Se (Cmme, no. 67), at p = 6 GPa
functional: r²SCAN+D3(BJ)
atomic volume: 22 Å³/atom
expt.: Se (P21/c) at ambient pressure: volume = 28.47 Å³/atom (173 K, diffraction)

alpha-CrSr2O4, 120° spin spiral
functional: BLYP
density of states within about 0.4 eV of the Fermi energy: 0.451 states/eV per atom
largest local spin magnetic moment μ_spin: 1.664 μB